Sc2Ir5B2Si (P4/mbm): calculated and measured properties

Lattice constant c. Calculations give 3.106 Å with r2SCAN meta-GGA. Measurements give 3.069 Å (X-ray diffraction).

Volume. Calculations give 13.33 Å³/atom with DFT (PBE) and 13.12 Å³/atom with r2SCAN meta-GGA. In the lab it is 13.06 Å³/atom (diffraction).

Lattice constant a. Calculations give 9.19 Å with r2SCAN meta-GGA. In the lab it is 9.227 Å (diffraction).